At the GGA-PBE level, tetragonal Sr$_4$N$_2$O (I4/mmm) (remark: without LO-TO splitting) shows a highest zone-center phonon of 421 cm-1.
According to PBE+D3(BJ), romarchite (tin(II) oxide) (+1.6% [001] uniaxial strain) (remark: without LO-TO splitting) has a highest zone-center phonon of 452 cm-1.
At the PET-OMAD-S (machine-learned potential) level, 4H-germanium (biaxial ε$_∥$ = -4.5%, (0001) plane) (remark: without LO-TO splitting) shows a highest zone-center phonon of 306 cm-1. When unstrained Ge (diamond cubic, Fd-3m) is measured, the highest zone-centre phonon is 300.5 cm⁻¹ (300 K, micro-Raman spectroscopy).
At the GGA-PBEsol level, orthorhombic barium titanium oxide (Amm2) (biaxial ε$_∥$ = -0.8%, (001) plane) (remark: without LO-TO splitting) shows a highest zone-center phonon of 522 cm-1. As measured, unstrained BaTiO3 (Amm2) has a highest zone-centre phonon of 532 cm⁻¹ (Raman scattering).
At the rigid-ion Morse (force field) level, trigonal Li$_2$MnO$_2$ (P$\bar{3}$m1) (+1.5% strain along [0001], no Poisson relaxation) (remark: without LO-TO splitting) shows a highest zone-center phonon of 621 cm-1.
According to LAK, B1 indium mononitride (remark: without LO-TO splitting) has a highest zone-center phonon of 255 cm-1. Experiment gives InN (F-43m) a highest zone-centre phonon of 457 cm⁻¹ (film, Raman scattering).
According to r²SCAN, tetragonal HfZr$_3$O$_8$ (I$\bar{4}$2m) (remark: without LO-TO splitting) has a highest zone-center phonon of 709 cm-1.
At the PET-OMat-S (machine-learned potential) level, rhombohedral Ta$_5$V$_2$C$_6$Si (R3m) (remark: without LO-TO splitting) shows a highest zone-center phonon of 665 cm-1.
According to SevenNet-0 (machine-learned potential), cubic BaTi$_2$SnO$_6$ (Fm$\bar{3}$m) (remark: without LO-TO splitting) has a highest zone-center phonon of 747 cm-1.
At the PET-MAD-S 1.6 (machine-learned potential) level, a sheet of BN (-2.4% uniaxial strain along a shortest lattice vector) (remark: without LO-TO splitting) shows a highest zone-center phonon of 1301 cm-1.
At the GGA-PBE level, cubic SrTiO3 (Pm-3m) (+1.5% biaxial strain in the (001) plane) (remark: without LO-TO splitting) shows a highest zone-center phonon of 508 cm-1. When unstrained SrTiO3 (cubic perovskite, Pm-3m) is measured, the highest zone-centre phonon is 546.1 cm⁻¹ (single crystal, 300 K, FTIR reflectivity).
At the r²SCAN level, tetragonal PtCoAl$_4$ (P4/mmm) (remark: without LO-TO splitting) shows a highest zone-center phonon of 417 cm-1.
At the AM05 level, tetragonal MgZr$_2$As$_3$Cl (P4/mmm) (remark: without LO-TO splitting) shows a highest zone-center phonon of 270 cm-1.
At the PET-MAD-S 1.6+D3(BJ) (machine-learned potential) level, tetradymite-type Sb2SeTe2 (R-3m) (+3.6% uniaxial strain along [0001], other dimensions held) (remark: without LO-TO splitting) shows a highest zone-center phonon of 188 cm-1. As measured, unstrained Sb2SeTe2 (rhombohedral tetradymite-type, R-3m) has a highest zone-centre phonon of 168 cm⁻¹ (300 K, polarised micro-Raman).
According to GGA-PBE, rosiaite (lead metaantimonate) (remark: without LO-TO splitting) has a highest zone-center phonon of 621 cm-1.
At the PET-OMat-S (machine-learned potential) level, a freestanding sheet of Ga$_2$SeTe$_2$ (remark: without LO-TO splitting) shows a highest zone-center phonon of 163 cm-1.
According to vdW-DF-cx, MgZnO2 (P4/mmm) (+3% biaxial strain in the (001) plane) (remark: without LO-TO splitting) has a highest zone-center phonon of 525 cm-1.
At the GGA-PBEsol level, B11 ZrAg (P4/nmm) (biaxial ε$_∥$ = -1.5%, (100) plane) (remark: without LO-TO splitting) shows a highest zone-center phonon of 217 cm-1.
According to MACE-MPA-0 (machine-learned potential), rhombohedral strontium carbodiimide (R$\bar{3}$m) (keeping the CaCN$_2$ lattice) (remark: without LO-TO splitting) has a highest zone-center phonon of 2098 cm-1.
According to MACE-MPA-0 (machine-learned potential), orthorhombic GeBi$_2$Se$_2$Te$_2$ (Imm2) (remark: without LO-TO splitting) has a highest zone-center phonon of 177 cm-1.
According to GGA-PBEsol, orthorhombic AgCuO (Cmme) (+1% [001] uniaxial strain) (remark: without LO-TO splitting) has a highest zone-center phonon of 677 cm-1.
According to GGA-PBEsol, L10 PdZn (P4/mmm) (-2% uniaxial strain along [100]) (remark: without LO-TO splitting) has a highest zone-center phonon of 217 cm-1.
According to MACE-MPA-0 (machine-learned potential), TiO2 (P3221) (remark: without LO-TO splitting) has a highest zone-center phonon of 922 cm-1. Measurements on TiO2 (rutile, P42/mnm) find a highest zone-centre phonon of 826 cm⁻¹ (single crystal, B2g mode).
At the EAM (force field) level, B11 TiCu (under an applied pressure of 6 GPa) (remark: without LO-TO splitting) shows a highest zone-center phonon of 292 cm-1.
At the GGA-PBEsol level, cubic lanthanum monoarsenide (Fm$\bar{3}$m) (keeping the LaP lattice) (remark: without LO-TO splitting) shows a highest zone-center phonon of 149 cm-1.
According to GGA-PBE, fluorite-type cobalt disilicide (+1% [111] uniaxial strain) (remark: without LO-TO splitting) has a highest zone-center phonon of 329 cm-1.
At the GGA-PBEsol level, cubic Lu$_2$AgTl (Fm$\bar{3}$m) (under an applied pressure of 6 GPa) (remark: without LO-TO splitting) shows a highest zone-center phonon of 118 cm-1.
At the PBE+D3(BJ) level, 1T-hafnium(IV) sulfide (P$\bar{3}$m1) (biaxial ε$_∥$ = +1%, (0001) plane) (remark: without LO-TO splitting) shows a highest zone-center phonon of 328 cm-1. In the lab, unstrained HfS2 (P-3m1) shows a highest zone-centre phonon of 338 cm⁻¹ (Raman at room temperature).
According to SevenNet-0 (machine-learned potential), InAlAsP (Pm) (remark: without LO-TO splitting) has a highest zone-center phonon of 371 cm-1.
According to PET-OMat-S (machine-learned potential), monoclinic PtRu$_3$GeSi$_3$ (Pm) (remark: without LO-TO splitting) has a highest zone-center phonon of 406 cm-1.
At the LDA level, hexagonal boron monophosphide (P$\bar{6}$m2) (biaxial ε$_∥$ = +2%, (0001) plane) (remark: without LO-TO splitting) shows a highest zone-center phonon of 921 cm-1. Experimentally, unstrained BP (zinc blende, F-43m) has a highest zone-centre phonon of 794 cm⁻¹ (300 K, Raman scattering).
At the MACE-MPA-0 (machine-learned potential) level, orthorhombic Hg$_2$MgSTe$_2$ (Imm2) (+2% [100] uniaxial strain) (remark: without LO-TO splitting) shows a highest zone-center phonon of 258 cm-1.